Simulation summary

We ran r2SCAN+SOC on a sheet of NbWS₂Se₂ (space group C2/m) (1-layer) (remark: doubtful) and found that its electron work function is 5.75 eV.

We ran PET-OMat-S (machine-learned potential) on TaNb₂WC₄ (space group R3m) and found that its C44 is 195.0 GPa, its Poisson's ratio (Voigt–Reuss–Hill average) is 0.271, its longitudinal sound speed in the polycrystalline material is 6.874 km/s, its shear sound speed (polycrystalline) is 3.850 km/s and its θ_D from elastic constants is 571.3 K.

We ran HSE06 on the (112̄0) ordered GaP₀.₄Sb₀.₆ surface (space group R3m) (8.3 Å slab) and found that its calculated min. direct gap is 1.735 eV. Experimentally, GaP0.4Sb0.6 (alloy, zinc blende, F-43m) has a band gap of 1.04 eV (film, 300 K, spectroscopic ellipsometry).

When ZrPt₇Si₂ (space group I4/mmm) is calculated with r2SCAN, the unit-cell parameter a is 3.991 Å, the lattice constant c is 19.79 Å, the D_calc is 15.94 g/cm3, the mean distance to the closest neighbouring atom is 2.532 Å and the separation of the closest pair of atoms is 2.455 Å.

We ran vdW-DF3-opt2 on Pb4Se3Te (space group P4/mmm) and found that its calculated band gap E_g is 0.15 eV.

We ran optB88-vdW on PtTeSe2S2 (space group P1) and found that its D(E) averaged from about 0.4 eV below to about 0.4 eV above E_F is 0.293 states/eV per atom.

When the (100) surface of Cd3Se2Te (space group Imm2) (13.2 Å film) is calculated with LDA (remark: doubtful: it includes the strain energy of another functional's geometry), the γ_surf is 0.38 J m⁻².

We ran optB86b-vdW on WRuCu₂Al₆ (space group Amm2) and found that its D(E) averaged from about 0.4 eV below to about 0.4 eV above E_F is 0.467 states/eV per atom.